{"formula": "Au4CuNi", "sg": "C2/m, monoclinic", "xc": "DFT (r2SCAN)", "nearest neighbours (Ni–Au) [Å]": 2.63, "nearest neighbours (Cu–Au) [Å]": 2.64}
{"formula": "beta-NaVO3", "sg": "Pnma", "xc": "DFT (r2SCAN)", "volume [Å³/atom]": 13.7, "measured": "volume 13.85 Å³/atom (diffraction)"}